YZnAsO (P4/nmm): theory against experiment

### Lattice constant a
| source | value | notes |
|---|---|---|
| DFT-r2SCAN | 3.94 Å | calculated |
| DFT-PBEsol | 3.91 Å | calculated |
| DFT-PBE | 3.965 Å | calculated |
| experiment | 3.942 Å | single crystal, single-crystal X-ray diffraction |
| experiment | 3.943 Å | powder |

### Band gap
| source | value | notes |
|---|---|---|
| GW (G0W0@r2SCAN) | 2.09 eV | calculated |
| DFT-HSE06 | 1.81 eV | calculated |
| mBJ | 1.84 eV | calculated |
| DSH | 1.88 eV | calculated |
| DFT-PBE | 1.21 eV | calculated |
| DFT-PBEsol | 1.16 eV | calculated |
| TASK | 2.14 eV | calculated |
| DFT (LDA) | 1.16 eV | calculated |
| DFT-r2SCAN | 1.61 eV | calculated |
| LDA+U | 1.20 eV | calculated |
| WC+SOC | 1.04 eV | calculated |
| WC | 1.13 eV | calculated |
| GW (G0W0@HSE06) | 1.99 eV | calculated |
| M06-HF | 6.16 eV | calculated |
| experiment | 1.9 eV | optical |

### Lattice constant c
| source | value | notes |
|---|---|---|
| DFT-PBEsol | 8.763 Å | calculated |
| DFT-r2SCAN | 8.881 Å | calculated |
| DFT-PBE | 8.938 Å | calculated |
| experiment | 8.84 Å | single crystal, single-crystal X-ray diffraction |
| experiment | 8.843 Å | powder |